{"formula": "wurtz-stannite MgCu2SiSe4", "xc": "GGA-PBEsol", "harmonic mean of the directional hole effective masses [mₑ]": 0.370}
{"formula": "HfTa2ZrSi4", "sg": "Pmm2, #25", "case": "-2% biaxial strain in the (001) plane", "xc": "r²SCAN", "volume per atom [A^3/atom]": 16.9}
{"formula": "AlGa3Sb3As", "sg": "Cm, #8", "xc": "PBE+D3(BJ)", "remark": "doubtful: it includes the strain energy of another functional's geometry", "formation energy per atom [eV/atom]": -0.15}
{"formula": "wurtzite boron nitride", "case": "-1.5% biaxial strain in the (0001) plane", "xc": "B3PW91", "calculated electronic band gap [eV]": 6.90, "experiment": "unstrained BN (hexagonal, P63/mmc): band gap 6.4 eV (approximate)"}
{"formula": "HfWTi2O8", "sg": "Pm, #6", "case": "+1% biaxial strain in the (001) plane, other dimensions held", "xc": "SevenNet-0 (machine-learned potential)", "strain energy per atom [meV atom⁻¹]": 3.054, "mean in-plane stress σ∥ (positive = tensile) [GPa]": 4.023}
{"formula": "Cs2NaBiI6", "sg": "Fm-3m", "case": "+1.5% biaxial strain in the (111) plane", "xc": "r²SCAN", "strain energy per atom [meV atom⁻¹]": 1.283, "mean in-plane stress σ∥ (positive = tensile) [GPa]": 0.301}
{"formula": "In2CrFe3O9", "sg": "Ama2", "xc": "r²SCAN", "highest spin moment of any atom [μB]": 4.030}
{"formula": "Sn3GeSi2N8", "sg": "Pm", "case": "+1.6% biaxial strain in the (010) plane", "xc": "PBE+D3(BJ)", "volume per atom [A^3/atom]": 14.3}
{"formula": "ScBa2TaO6", "sg": "Pmm2, #25", "xc": "LAK", "formation energy per atom [eV/atom]": -3.50}
{"formula": "Sn3Si2", "sg": "Cm", "xc": "SevenNet-0 (machine-learned potential)", "Debye temperature (elastic) [K]": 203.8}
{"formula": "MnFePtNi5", "sg": "Immm", "case": "+2% uniaxial strain along [001], other dimensions held", "xc": "GGA-PBEsol", "magnetization M [μB/atom]": 1.21}
{"formula": "hexagonal zinc telluride", "sg": "P6_3mc, #186", "case": "+3% biaxial strain in the (0001) plane", "xc": "GGA-PBEsol", "volume per atom [A^3/atom]": 29.2, "experiment": "unstrained ZnTe (P63mc): volume 27.59 Å³/atom (diffraction)"}